Computed values

Ca6TiO8 (space group No. 225) by PBE → atomic volume 14.2 Å3/atom
B1 cadmium oxide by PBEsol+U → atomic volume 13.0 Å3/atom; vs expt.: volume 12.94 Å³/atom (diffraction)
alpha-AgF2 (space group Pbca) by PBE+D3(BJ) → atomic volume 14.4 Å3/atom; vs expt.: volume 13.80 Å³/atom (diffraction)
MoSiAs (space group No. 129) by MACE-MPA-0 (machine-learned potential) → atomic volume 15.5 Å3/atom
ordered PbS0.5Se0.5 (space group No. 38) by optB88-vdW → atomic volume 29.3 Å3/atom
Ga6P5As (space group P-4m2), -1% uniaxial strain along [100] by PBEsol → atomic volume 20.4 Å3/atom
Au9HgSn2 (space group No. 5) by r2SCAN → atomic volume 18.8 Å3/atom
GeSn2N4 (space group P21/m), +3% biaxial strain in the (001) plane by PET-OMat-S (machine-learned potential) → atomic volume 16.1 Å3/atom